DFT results

Crystal & Symmetry & Method & Result & experiment \\
\hline
NaMgP & P4/nmm & HSE06 & calculated E$_{g}$^dir 2.47 eV & - \\
Sb$_{4}$S$_{5}$I$_{2}$ & C2 & r2SCAN+rVV10 & calculated E$_{g}$^dir 1.58 eV & - \\
TaFeP & F$\bar{4}$3m & HSE06 & calculated E$_{g}$^dir 2.45 eV & - \\
BiO(NO$_{3}$) & Aem2 & HSE06 & calculated E$_{g}$^dir 4.32 eV & - \\
K2NiF4-type Ba$_{2}$SnO$_{4}$ & - & HSE06 & calculated E$_{g}$^dir 4.81 eV; calculated density 6.64 g/cm³; signed distance to the hull of all other phases (positive above) -31 meV/atom & Ba2SnO4 (I4/mmm): density = 6.4 g/cm³ (nanostructure, experimental, nanocrystalline powder, hydrostatic in toluene) \\
TeSe$_{5}$ & C2 & HSE06 & calculated E$_{g}$^dir 1.03 eV & - \\
Na$_{3}$OI & Pm$\bar{3}$m & r2SCAN+rVV10 & calculated E$_{g}$^dir 2.86 eV & - \\
BaTa$_{2}$O$_{6}$ & P4/mmm & r2SCAN & calculated E$_{g}$^dir 3.04 eV & BaTa2O6 (tetragonal, P4/mbm): band gap = 3.8 eV \\
V$_{2}$O$_{5}$ & P4/n & HSE06 & calculated E$_{g}$^dir 2.70 eV & V2O5 (Pmmn): smallest direct gap = 2.3 eV (powder, diffuse reflectance) \\
Li$_{2}$MnF$_{4}$ & I4/mmm & r2SCAN+U & calculated E$_{g}$^dir 4.61 eV & - \\
YO(NO$_{3}$) & Pmmn & r2SCAN+D4 & calculated E$_{g}$^dir 3.11 eV & - \\
B8 BaO & - & HSE06 & calculated E$_{g}$^dir 3.84 eV & BaO (NaCl type, Fm-3m): smallest direct gap = 3.98 eV (single crystal, 2 K, direct gap at X point) \\